Calculated properties

compound & space group & system & theory & remark & result & expt. \\
\hline
La$_{2}$YLuO$_{6}$ & P3m1, no. 156 & - & SevenNet-0 (machine-learned potential) & - & volume 15.0 Å³ per atom & - \\
Mg3Zn2O5 & R-3m & neutral Mg vacancy (site 2 of 2), 40-atom cell & DFT-r2SCAN & - & total magnetization of the cell 2 μB; max. atomic spin moment m$_{s}$ 0.269 μB & - \\
RuIrGeSi(110) surface & P4mm, no. 99 & 6.2 Å thick & DFT-PBEsol & - & DOS near E$_{F}$ (about ±0.2 eV) 0.612 states/eV per atom & - \\
PdNiSi$_{2}$ & Pmn2$_{1}$, no. 31 & - & DFT-PBEsol & - & formation energy -0.56 eV per atom & - \\
AlN & P$\bar{6}$m2, no. 187 & 2D sheet, 2-layer & HSE06@PBE & - & theoretical direct gap E$_{g}$,dir 4.464 eV & AlN (F-43m): smallest direct gap 5.93 eV (film, spectroscopic ellipsometry) \\
Pt$_{2}$GeSi(110) surface & P4mm, no. 99 & 7.3 Å thick & DFT-PBEsol & - & DOS near E$_{F}$ (about ±0.2 eV) 0.272 states/eV per atom & - \\
InAlSb$_{2}$ & Pmm2, no. 25 & Zn incorporated on the In sublattice, sublattice concentration 1/8 & DFT-PBE & - & unit cell dimension a 5.462 Å; b 5.780 Å; c 3.247 Å; average distance from the dopant site to its 8 nearest neighbors 3.039 Å; volumetric strain based on volume per atom -1.511 % & - \\
rutile GeO$_{2}$ & - & neutral vacant Ge site, 24 atoms per supercell & DFT (LDA) & doubtful: the moment doesn't fit the electron count, so bands are partly filled on this k-mesh & total magnetization of the cell 3.657 μB; max. atomic spin moment m$_{s}$ 0.356 μB & - \\
stishovite (SiO$_{2}$) & - & (100)-oriented surface, 8.4 Å thick & r²SCAN+rVV10 & - & electron affinity 3.69 eV & SiO2 (amorphous): electron affinity 0.9 eV (298 K) \\
CaAgAs & P31m, no. 157 & neutral vacant As site (next to 6 Ag and 3 Ca), 27 atoms per supercell & LAK & doubtful & total magnetization of the cell 0.111 μB; max. atomic spin moment m$_{s}$ 0.003 μB & - \\
HfZrO$_{4}$ & I4$_{1}$/a, no. 88 & - & WC & doubtful: it includes the strain energy of another functional's geometry & formation energy -3.52 eV per atom & - \\
YOI & P4/nmm, no. 129 & - & MACE-MPA-0+D3(BJ) (machine-learned potential) & - & volume 23.9 Å³ per atom & - \\
RuSeTe & Pmn21 & (100) surface, 9.8 Å film & DFT-PBE & - & ionization energy 4.87 eV & - \\
NaLiTa$_{2}$O$_{6}$ & R3, no. 146 & - & HSE06@PBE & - & theoretical E$_{gap}$ 5.17 eV & - \\
CdI2-type PtO$_{2}$ & - & 2D sheet, 4-layer & DFT (LDA) & - & cleavage energy E$_{cl}$ 0.24 J m-2 & - \\
Bi2Te2Se & R-3m & sheet, 2 layers & DFT (LDA) & - & theoretical E$_{gap}$ 0.49 eV & bulk Bi2Te2Se (tetradymite, rhombohedral, R-3m): band gap 0.26 eV (powder, 300 K, diffuse reflectance FT-IR) \\
MgCd$_{3}$SSe$_{3}$ & R3m, no. 160 & - & RPBE & - & effective mass of electrons 0.13 m₀ & - \\
Hf$_{2}$ZrTiO$_{8}$ & I$\bar{4}$2m, no. 121 & neutral vacant O site (4-fold site), 24 atoms per supercell & PBEsol+U & - & theoretical largest spacing between adjacent energy levels near the Fermi level 2.259 eV; theoretical E$_{gap}$ (HOMO-LUMO) 0.927 eV & - \\
Sb2Se3 & - & sheet & DFT-PBEsol & - & theoretical E$_{gap}$ 0.88 eV & - \\
SiGe & P3m1, no. 156 & neutral vacant Ge site (site 1 of 4), 32-atom supercell, Ge-rich conditions & RPBE & - & energy of formation 3.18 eV & - \\
MoRu2Co & P4/mmm & neutral Co vacancy, 32-atom cell & DFT-PBE & - & mean radial displacement of the defect's first coordination shell (positive outward) -0.008 Å; max. displacement of host atoms 0.029 Å & - \\
Sc$_{2}$VN$_{3}$ & P$\bar{3}$m1, no. 164 & - & PET-MAD-S 1.6 (machine-learned potential) & - & minimum optical phonon frequency ω$_{min}$ at the Γ point (imaginary modes negative) 182.2 cm-1 & - \\
Sb4SeSTe4 & P1 & Bi at the Te position (Bi_Te) (site 1 of 4), 1/12 substitution & DFT-r2SCAN & - & unit cell dimension a 4.210 Å; b 7.362 Å; c 10.76 Å; average distance from the dopant site to its 3 nearest neighbors 3.034 Å; volumetric strain based on volume per atom -0.867 % & - \\
Sc$_{2}$AlBP$_{4}$ & Cm, no. 8 & - & DFT-PBE & doubtful: it includes the strain energy of another functional's geometry & formation energy -0.51 eV per atom & - \\
Ta$_{2}$O$_{5}$(010) surface & Cmmm, no. 65 & 6.5 Å thick & DFT-r2SCAN & - & theoretical E$_{gap}$ 2.38 eV & bulk Ta2O5 (phase not stated): band gap 3.9 eV \\
CsHgSb & P6$_{3}$/mmc, no. 194 & Ge incorporated on the Sb sublattice, sublattice concentration 1/8 & PBE0 & - & max. atomic spin moment m$_{s}$ 0.472 μB & - \\
CoNiGeSi & Pmm2 & (110) surface, 4.5 Å film & DFT-PBE & - & electron work function 4.80 eV & - \\
InGaSeTe & R3m, no. 160 & - & HSE06@PBE & - & theoretical E$_{gap}$ 1.05 eV & - \\
Pt & Fm-3m & (001) surface, 9.8 Å film & DFT-PBEsol & - & electron work function 5.77 eV & Pt (fcc (A1), Fm-3m): work function 5.3 eV (thermionic) \\
2H-CuInO$_{2}$ & - & Pd incorporated on the Cu sublattice, sublattice concentration 1/8 & DFT-HSE06 & - & theoretical largest spacing between adjacent energy levels near the Fermi level 1.336 eV; theoretical E$_{gap}$ (HOMO-LUMO) 1.336 eV; total magnetization of the cell 1 μB; max. atomic spin moment m$_{s}$ 0.671 μB & - \\
Ta$_{2}$WSi$_{6}$(001) surface & C222, no. 21 & 13.0 Å thick & DFT-r2SCAN & doubtful: it includes the strain energy of another functional's geometry & specific surface energy 2.34 J m-2 & - \\
Co$_{2}$RhIr & Pmm2, no. 25 & - & DFT-PBE & - & volume 12.7 Å³ per atom & - \\